Simulation summary

Crystal	Space group	Method	Bulk modulus [GPa]	lab value
AlGeAsO6	Pmn21	DFT (r2SCAN)	206	-
Zr₄Fe₇Si	P3̄m1	DFT (r2SCAN)	142	-
LiCuCdSiSe₄	I4̄	r2SCAN+rVV10	52	-
Mg₂Pd₂Al	I4/mmm	DFT (r2SCAN)	83	-
SrMnO3	Pnma	r2SCAN+rVV10	91	SrMnO3 (6-layer polytype, P63/mmc): bulk modulus 143.7 GPa (powder, synchrotron XRD in diamond anvil cell)
FeCoP	P6̄2m	DFT (r2SCAN)	200	-
Ca3LaH9	P-3m1	DFT (r2SCAN)	51	-
CuMgTeSe3O10	P-1	r2SCAN+U+rVV10	36	-
CaMg₂Zr₃N₆	Fddd	DFT (r2SCAN)	189	-
Sr₆Ca₂As₂Te₅	R3̄m	r2SCAN+rVV10	38	-
LiMg7Hg7TcSe8S8	Pm	r2SCAN+rVV10	51	-
LiZnGaSi₃S₃	C2/m	r2SCAN+rVV10	67	-